First-principles data

| Crystal | Space group | Method | Remark | Result | expt. |
|---|---|---|---|---|---|
| fresnoite-type K2V3O8 | - | r²SCAN+U | the magnetic order is undecided | largest atomic moment 0.66 μB; magnetisation 0.056 T; lead of parallel spins over the best other order 0.0 meV per magnetic atom | ordered moment 0.72 μB (single crystal, for V, 1.6 K, single-crystal neutron diffraction) |
| tetragonal NiNb2O6 | P4_2/mnm | r²SCAN | - | largest atomic moment 1.64 μB; magnetisation 0.00 T; lead of parallel spins over the best other order -8 meV per magnetic atom | - |
| tetragonal LaScGe | I4/mmm | r²SCAN | - | largest atomic moment 0.26 μB; magnetisation 0.15 T; size of the spin polarisation at Fermi level 61 %; lead of parallel spins over the best other order 8 meV per magnetic atom | - |
| Bi2CuFeO6 | R3 | r²SCAN+U | - | largest atomic moment 3.77 μB; magnetisation 0.29 T; lead of parallel spins over the best other order -198 meV per magnetic atom | - |
| cubic Co2AlSi | Fm-3m | r²SCAN | - | largest atomic moment 0.74 μB; magnetisation 0.33 T; size of the spin polarisation at Fermi level 56 %; lead of parallel spins over the best other order 59 meV per magnetic atom | - |
| rhombohedral MnPd4Al3 | R-3m | r²SCAN | - | largest atomic moment 4.12 μB; magnetisation 0.45 T; size of the spin polarisation at Fermi level 12 %; lead of parallel spins over the best other order 8 meV per magnetic atom | - |
| monoclinic Cu2TcI6 | P2_1/c | r²SCAN | - | largest atomic moment 2.18 μB; magnetisation 0.00 T; lead of parallel spins over the best other order -30.9 meV per magnetic atom | - |
| MnSiF6 | R-3 | r²SCAN+U | the magnetic order is undecided | largest atomic moment 4.30 μB; magnetisation 0.00 T; lead of parallel spins over the best other order 0.0 meV per magnetic atom | - |
| tetragonal La2InO2 | I4/mmm | r²SCAN | - | largest atomic moment 0.65 μB; magnetisation 0.00 T; lead of parallel spins over the best other order -32 meV per magnetic atom | - |
| cubic Ti4O3N | Pm-3m | r²SCAN | - | largest atomic moment 0.73 μB; magnetisation 0.04 T; size of the spin polarisation at Fermi level 1 % | - |
| monoclinic HfVO4 | P2/c | HSE | the magnetic order is undecided | largest atomic moment 0.77 μB; magnetisation 0.00 T; lead of parallel spins over the best other order -1 meV per magnetic atom | - |
| hexagonal TlCu(CO3)(OH) | P6_3/m | r²SCAN+rVV10 | the magnetic order is undecided | largest atomic moment 0.70 μB; magnetisation 0.11 T; lead of parallel spins over the best other order 0.0 meV per magnetic atom | - |
| GeV3O9 | P-1 | r²SCAN+U | - | largest atomic moment 0.66 μB; magnetisation 0.00 T; lead of parallel spins over the best other order -2 meV per magnetic atom | - |
| monoclinic ScV2O6 | Cm | r²SCAN+U+rVV10 | the magnetic order is undecided | largest atomic moment 0.69 μB; magnetisation 0.10 T; lead of parallel spins over the best other order 0.0 meV per magnetic atom | - |
| trigonal NaMn3Se6 | P-3m1 | r²SCAN+rVV10 | - | largest atomic moment 3.64 μB; magnetisation 0.56 T; size of the spin polarisation at Fermi level 95 %; lead of parallel spins over the best other order 6 meV per magnetic atom | - |
| B2 TiCo | Pm-3m | OFR2 | - | largest atomic moment 1.15 μB; magnetisation 0.39 T; size of the spin polarisation at Fermi level 67 %; lead of parallel spins over the best other order 48 meV per magnetic atom | - |
| trigonal Fe2Co3Si | P-3m1 | r²SCAN | - | largest atomic moment 3.11 μB; magnetisation 1.89 T; size of the spin polarisation at Fermi level 34 %; lead of parallel spins over the best other order 108 meV per magnetic atom | - |
| MnCo4Sn6 | Cm | r²SCAN | the magnetic order is undecided | largest atomic moment 4.27 μB; magnetisation 0.00 T; size of the spin polarisation at Fermi level 0.00 %; lead of parallel spins over the best other order -1.6 meV per magnetic atom | - |
| cubic NaCo4As12 | Im-3 | r²SCAN | - | largest atomic moment 0.25 μB; magnetisation 0.039 T; size of the spin polarisation at Fermi level 71 %; lead of parallel spins over the best other order 5 meV per magnetic atom | - |
| Na3Mn2SbO6 | C2/m | r²SCAN+U | - | largest atomic moment 4.26 μB; magnetisation 0.00 T; lead of parallel spins over the best other order -19 meV per magnetic atom | - |
| laihunite (Fe3Si2O8) | - | HSE | - | largest atomic moment 4.02 μB; magnetisation 0.00 T; lead of parallel spins over the best other order -65 meV per magnetic atom | - |
| orthorhombic CrSCl | Pmmn | r²SCAN+rVV10 | the magnetic order is undecided | largest atomic moment 2.76 μB; magnetisation 0.58 T; lead of parallel spins over the best other order 0.0 meV per magnetic atom | - |
| Cu2CoSiO5 | C2/m | r²SCAN+U | - | largest atomic moment 2.52 μB; magnetisation 0.00 T; lead of parallel spins over the best other order -19 meV per magnetic atom | - |
| orthorhombic EuAl | Pmmn | r²SCAN | - | largest atomic moment 7.00 μB; magnetisation 1.59 T; size of the spin polarisation at Fermi level 62 %; lead of parallel spins over the best other order 12 meV per magnetic atom | - |
| orthorhombic LaHfCo6B4 | Pmmm | r²SCAN | - | largest atomic moment 0.66 μB; magnetisation 0.00 T; size of the spin polarisation at Fermi level 0.00 % | - |
| tetragonal Mn5Ga2Al | I4/mmm | r²SCAN | - | largest atomic moment 3.81 μB; magnetisation 0.00 T; size of the spin polarisation at Fermi level 0.00 %; lead of parallel spins over the best other order -67 meV per magnetic atom | - |
| monoclinic Ba2V3O9 | P2_1 | r²SCAN | - | largest atomic moment 0.69 μB; magnetisation 0.00 T; lead of parallel spins over the best other order -4 meV per magnetic atom | - |
| monoclinic YbTaO4 | P2/c | r²SCAN | the magnetic order is undecided | largest atomic moment 0.94 μB; magnetisation 0.16 T; lead of parallel spins over the best other order 0.0 meV per magnetic atom | saturation moment per atom 0.249 μB (M' monoclinic, powder, isothermal magnetization up to 14 T) |
| Ba3FeNb2O9 | P-3m1 | r²SCAN | the magnetic order is undecided | largest atomic moment 3.59 μB; magnetisation 0.23 T; lead of parallel spins over the best other order 0.0 meV per magnetic atom | - |
| GdPdZn2 | Cmcm | r²SCAN | the magnetic order is undecided | largest atomic moment 7.08 μB; magnetisation 0.00 T; size of the spin polarisation at Fermi level 0.00 %; lead of parallel spins over the best other order -3 meV per magnetic atom | - |
| orthorhombic Ag2MnSiSe4 | Pmn2_1 | HSE | - | largest atomic moment 4.42 μB; magnetisation 0.00 T; lead of parallel spins over the best other order -3 meV per magnetic atom | - |
| monoclinic NiSc2IrO6 | P2_1/c | r²SCAN+U | - | largest atomic moment 1.60 μB; magnetisation 0.112 T; size of the spin polarisation at Fermi level 100 %; lead of parallel spins over the best other order 40 meV per magnetic atom | - |